Simulation summary

| Compound | Symmetry | Case | expt. | Method | Remark | Result |
|---|---|---|---|---|---|---|
| Hf2ZrSe4Te2 | Cm, #8 | - | - | HSE06+D3(BJ) | - | calculated Eg 0.39 eV |
| TiGeO4 | Cm, #8 | - | - | optPBE-vdW | - | cell volume per atom 11.8 A^3/atom |
| Zr2GeSb3 | P-4m2, #115 | - | - | PET-MAD-S 1.6 (machine-learned potential) | without LO-TO splitting | highest phonon wavenumber at q = 0 (without LO–TO splitting) 195 cm-1 |
| Ti3Sn | Pm-3m, #221 | +1.6% biaxial strain in the (001) plane | - | HSE06 | - | cell volume per atom 18.0 A^3/atom |
| LiICl2 | P63/mmc, #194 | at 2 GPa | - | WC | - | median photon energy hν for optical transitions 5.859 eV |
| AuAgSn4 | Fd-3m | - | - | BEEF-vdW | doubtful: it includes the strain energy of another functional's geometry | E_form 0.03 eV per atom |
| Cd6S2SeTe3 | P3m1 | - | - | SOGGA11-X | - | calculated Eg 2.51 eV |
| ZrPt2S2Se4 | P3m1, #156 | - | - | vdW-DF3-opt1 | - | D(E) averaged from about 0.2 eV below to about 0.2 eV above EF 0.135 states/eV per atom |
| Sc4RuAu2Ga | R-3m | - | - | SG4 | - | cell volume per atom 18.1 A^3/atom |
| ordered Sn0.75Si0.25 | Pmma, #51 | - | - | r2SCAN | - | E_form 0.11 eV per atom |
| Rh3CuAl4 | P4/mmm, #123 | - | - | HSE06 | without LO-TO splitting | highest phonon wavenumber at q = 0 (without LO–TO splitting) 410 cm-1 |
| FeAu | Pm-3m | - | - | PBEsol | not the ground state | E_form 0.27 eV per atom |
| Ba5YC6 | C2/m, #12 | - | - | PBEsol | - | calculated Eg 0.00 eV |
| V2CAs2 | R-3m, #166 | +0.75% biaxial strain in the (0001) plane | - | rev-vdW-DF2 | - | cell volume per atom 14.9 A^3/atom |
| B20 RuGe | P213, #198 | -0.75% uniaxial strain along [001] | unstrained RuGe (B20 cubic, P213): band gap = 0.15 eV (ceramic, electrical resistivity) | r2SCAN | - | calculated lowest direct band-gap energy E_dir 0.287 eV |
| CsLaPbF6 | P3, #143 | P3 order with 60% unlike pairs | - | HSE06 | - | calculated Eg 6.66 eV |